D022 Al3Nb (space group #139), +2.25% biaxial strain in the (001) plane, other dimensions held / PBEsol / lowest optical phonon at the zone centre (negative if imaginary): 165.7 cm⁻¹
SnPbS2 (tin lead sulfide) (space group #31) / rev-vdW-DF2 / lattice constant a: 4.124 Å / lattice constant b: 11.60 Å / lattice constant c: 4.272 Å / density: 6.341 g/cm³ / mean distance to the nearest neighbour: 2.695 Å; vs observed: SnPbS2 (teallite, Pnma): density = 6.4 g/cm³
Cu2GeO4Sn (space group #99) / rev-vdW-DF2 / volume: 14.1 Å³ per atom
Y2GaAl3N6 (yttrium gallium aluminum nitride) (space group #8) / MACE-MPA-0+D3(BJ) (machine-learned potential) / bulk modulus: 151 GPa
TiWO5 (titanium tungsten oxide) (space group #31), +2.25% shear strain between [010] and [100] / PBE / calculated smallest direct gap: 1.623 eV
GeSc2Te4 (space group #160) / r2SCAN+rVV10 / volume: 29.4 Å³ per atom
Mg4VN4 (magnesium vanadium nitride) (space group #215), -2.4% biaxial strain in the (001) plane / PBEsol / density of states within about 0.2 eV of the Fermi level: 0.312 states/eV per atom / spin polarisation near the Fermi level: 98.52 % / largest spin moment on one atom: 0.944 μB / energy relative to the unstrained cell: 12.80 meV/atom / mean in-plane stress, positive in tension: -7.182 GPa
Nb3AlCN3 (space group Pmm2) / optB88-vdW / density of states within about 0.2 eV of the Fermi level: 0.336 states/eV per atom
NiPS3, sheet / LDA (remark: doubtful; without LO-TO splitting) / highest zone-center phonon: 539 cm⁻¹
InGaAl2Se6 (space group R3), +2% uniaxial strain along [11-20], other dimensions held / PET-MAD-S 1.6 (machine-learned potential) / energy relative to the unstrained cell: 3.247 meV/atom / uniaxial stress, positive in tension: 2.322 GPa
HfPtSi (space group Pnma), +0.5% biaxial strain in the (001) plane / PET-OMat-S+D3(BJ) (machine-learned potential) / energy relative to the unstrained cell: 0.919 meV/atom / mean in-plane stress, positive in tension: 1.842 GPa
GaGe2SbTe5 (space group #156) / LDA / volume: 26.3 Å³ per atom
intermetallic Zr2VW3 (space group #65) / PBEsol / calculated band gap: 0.00 eV
InGa5N6 (indium gallium nitride) (space group #8), -0.5% biaxial strain in the (001) plane / SevenNet-0 (machine-learned potential) / energy relative to the unstrained cell: 0.542 meV/atom / mean in-plane stress, positive in tension: -1.407 GPa
BiS3Sb, two-dimensional (2D) nanosheet / HSE06@PBE / calculated band gap: 1.40 eV
B2Ga2N3P (space group #156) / PET-OMat-S (machine-learned potential) (remark: doubtful: it includes the strain energy of another functional's geometry) / formation energy: -0.09 eV per atom
Sn5CdO6 (space group P4mm), on the lattice of Sn5ZnO6 / LDA / density of states within about 0.4 eV of the Fermi level: 0.168 states/eV per atom
As4Cl3P3 (space group #7) / HSE06@PBE / calculated band gap: 1.27 eV
Al5As4P (space group #119) / PBEsol (remark: doubtful: it includes the strain energy of another functional's geometry) / formation energy: -0.47 eV per atom
AuClTe2 (space group #63), at 1 GPa / PBE / longest distance from Te to its first shell of neighbours: 2.808 Å / change in volume: -3.292 %
CaSrZr2O6 (calcium strontium zirconium oxide) (space group #38) / PBEsol / calculated band gap: 3.50 eV
HfO8Si2Zr (space group #119), -1.6% uniaxial strain along [100] / PET-OMat-S (machine-learned potential) / volume: 11.0 Å³ per atom
AlAs6B5 (space group #38) / PBE+D3(BJ) / hole mass (harmonic mean over directions): 0.472 m_e
Sr2TiRuO6 (strontium titanium ruthenium oxide) (space group #123) / LDA (remark: doubtful) / magnetic moment: 0.02 μB per atom
rock-salt NaF (space group Fm-3m), +3% shear strain between [001] and [110] / PBE / energy relative to the unstrained cell: 0.977 meV/atom / shear stress: 0.792 GPa
GeSc2Se2Te2 (space group #119), +0.8% biaxial strain in the (001) plane / PBE / energy relative to the unstrained cell: 1.212 meV/atom / mean in-plane stress, positive in tension: 1.090 GPa
LiZnN (space group P4/nmm) / r2SCAN0 / calculated band gap: 3.27 eV; vs observed: LiZnN (F-43m): band gap = 1.98 eV (photoacoustic spectroscopy)
SnSi2CGe2 (space group Cm), +2.4% biaxial strain in the (001) plane / revPBE / calculated band gap: 0.00 eV
intermetallic AuCuSn2 (space group #12), -3% uniaxial strain along [001] / PBE / volume: 21.3 Å³ per atom
orthorhombic Cu2GeSe3 (space group #44), -0.5% biaxial strain in the (001) plane / WC / density of states within about 0.2 eV of the Fermi level: 0.149 states/eV per atom
In2GaAlN4 (indium gallium aluminum nitride) (space group #82) / r2SCAN / volume: 13.0 Å³ per atom
SSeSn (space group #160) / PBE / density of states within about 0.2 eV of the Fermi level: 0.322 states/eV per atom / mean Fermi velocity: 5.703 10⁵ m/s